| crystal | space group | method | V/N [Å³ per atom] | lab value |
|---|---|---|---|---|
| PtMg2La | Cmcm | r2SCAN meta-GGA | 23.5 | - |
| ZnMg2AsN | P4/mmm | r2SCAN meta-GGA | 14.5 | - |
| Zr5Zn4Si4 | I4/m | r2SCAN meta-GGA | 17.0 | - |
| Ga3FrI8 | C2/m | r²SCAN+rVV10 | 45.6 | - |
| MoW7 | R-3m | r2SCAN meta-GGA | 15.9 | - |
| Ce3Na3GeS8 | R-3m | r²SCAN+rVV10 | 24.3 | - |
| Sn3Y8GeTe4 | R-3m | r²SCAN+rVV10 | 29.2 | - |
| C9H7FO2S | P-1 | r²SCAN+rVV10 | 10.2 | volume 11.14 Å³/atom (293 K, diffraction) |
| TcCl2F5 | P-1 | r²SCAN+rVV10 | 18.7 | - |
| FeMnLa2O6 | P-1 | r²SCAN+U | 11.9 | - |
| Tb5Pd2In4 | Pbam | r2SCAN meta-GGA | 24.4 | - |
| AgCuBaGe2 | I-4m2 | r2SCAN meta-GGA | 21.6 | - |
| Bi2PtSe | R-3m | r²SCAN+rVV10 | 24.9 | - |
| Ni8Te | I4/mmm | r2SCAN meta-GGA | 11.5 | - |
| SnIr2La5 | I4/mcm | r2SCAN meta-GGA | 29.4 | - |
| Ba6SbAs2P | P2_1/c | r²SCAN+rVV10 | 42.3 | - |
| NaCu2HfCl8 | P-1 | r²SCAN+U+rVV10 | 23.7 | - |
| NpTl2NaCl6 | C2/m | r²SCAN+U | 30.5 | - |
| Tl3GdI6 | C2 | r²SCAN+rVV10 | 44.5 | - |
| Ce2NSBr2 | Pmc21 | r²SCAN+rVV10 | 25.4 | - |
| In4Sr2Ba3 | P-3m1 | r2SCAN meta-GGA | 38.2 | - |
| AlV6Ti | Amm2 | r2SCAN meta-GGA | 14.6 | - |
| PdO2 | Pnnm | r2SCAN meta-GGA | 10.4 | - |
| TiRb2HF7 | P2_1/m | r2SCAN meta-GGA | 16.1 | - |